Simulation summary

- tulameenite (FePt2Cu): DFT-r2SCAN maximum on-site magnetic moment 3.50 μ_B, magnetisation μ_0M 0.00 T, absolute spin polarisation at the Fermi level 0.0 %, ferromagnetic stabilization energy relative to the lowest competing magnetic order -141 meV per magnetic atom
- Fe2GeSe4 (space group P-42m): DFT-r2SCAN maximum on-site magnetic moment 3.21 μ_B, magnetisation μ_0M 0.00 T, absolute spin polarisation at the Fermi level 0.0 %, ferromagnetic stabilization energy relative to the lowest competing magnetic order -208 meV per magnetic atom
- Cr2VO5 (space group Cc): r2SCAN+U maximum on-site magnetic moment 2.44 μ_B, ferromagnetic stabilization energy relative to the lowest competing magnetic order 2.2 meV per magnetic atom
- Y2Mn6O9 (space group C2/m): DFT-r2SCAN maximum on-site magnetic moment 4.10 μ_B, magnetisation μ_0M 0.00 T, ferromagnetic stabilization energy relative to the lowest competing magnetic order -97 meV per magnetic atom
- BaCoTeO6 (space group P312): r2SCAN+U maximum on-site magnetic moment 0.96 μ_B, magnetisation μ_0M 0.00 T, ferromagnetic stabilization energy relative to the lowest competing magnetic order -1 meV per magnetic atom
- GdPd2S (space group No. 63): DFT-r2SCAN maximum on-site magnetic moment 6.99 μ_B, magnetisation μ_0M 0.00 T, absolute spin polarisation at the Fermi level 0.0 %, ferromagnetic stabilization energy relative to the lowest competing magnetic order -2 meV per magnetic atom
- Ba2FeWO6 (space group No. 99): DFT-HSE06 maximum on-site magnetic moment 3.37 μ_B, magnetisation μ_0M 0.00 T, ferromagnetic stabilization energy relative to the lowest competing magnetic order -89 meV per magnetic atom; vs lab value: Ba2FeWO6 (I4/m): ordered moment 3.49 μB (for Fe, 10 K, neutron powder diffraction)
- Co4NiPt (space group No. 174): DFT-r2SCAN maximum on-site magnetic moment 2.02 μ_B, magnetisation μ_0M 1.44 T, absolute spin polarisation at the Fermi level 58 %, ferromagnetic stabilization energy relative to the lowest competing magnetic order 147 meV per magnetic atom
- BaLa2Cu2O6 (space group No. 139): DFT-r2SCAN maximum on-site magnetic moment 0.49 μ_B, magnetisation μ_0M 0.00 T, ferromagnetic stabilization energy relative to the lowest competing magnetic order -69 meV per magnetic atom
- Pr2Fe3Co6Si9 (space group No. 139): DFT-r2SCAN (remark: 4f moments left out; the magnetic order is undecided) maximum on-site magnetic moment 0.70 μ_B, magnetisation μ_0M 0.11 T, absolute spin polarisation at the Fermi level 30 %, ferromagnetic stabilization energy relative to the lowest competing magnetic order 2 meV per magnetic atom
- Mn3Pd5 (space group No. 65): DFT-PBE maximum on-site magnetic moment 3.88 μ_B, magnetisation μ_0M 0.40 T, absolute spin polarisation at the Fermi level 17 %, ferromagnetic stabilization energy relative to the lowest competing magnetic order -131 meV per magnetic atom; vs lab value: ordered moment 4.2 μB (orthorhombic, powder, for Mn, one of two inequivalent Mn sites, neutron diffraction)
- Ba2NiIrO6 (space group Fm-3m): r2SCAN+U maximum on-site magnetic moment 1.76 μ_B, ferromagnetic stabilization energy relative to the lowest competing magnetic order 4 meV per magnetic atom
- ScTi3Mn2Fe6 (space group P3m1): DFT-r2SCAN maximum on-site magnetic moment 2.86 μ_B, magnetisation μ_0M 0.94 T, absolute spin polarisation at the Fermi level 33 %
- ZnFeSn2O6 (space group No. 1): r2SCAN+U (remark: the magnetic order is undecided) maximum on-site magnetic moment 3.41 μ_B, magnetisation μ_0M 0.00 T, ferromagnetic stabilization energy relative to the lowest competing magnetic order -1 meV per magnetic atom
- YFe2H6 (space group No. 129): DFT-r2SCAN maximum on-site magnetic moment 2.87 μ_B, magnetisation μ_0M 0.00 T, absolute spin polarisation at the Fermi level 0.0 %, ferromagnetic stabilization energy relative to the lowest competing magnetic order -55 meV per magnetic atom
- Li5Mn4O10 (space group No. 5): r2SCAN+U (remark: the magnetic order is undecided) maximum on-site magnetic moment 3.23 μ_B, magnetisation μ_0M 0.07 T, ferromagnetic stabilization energy relative to the lowest competing magnetic order -2 meV per magnetic atom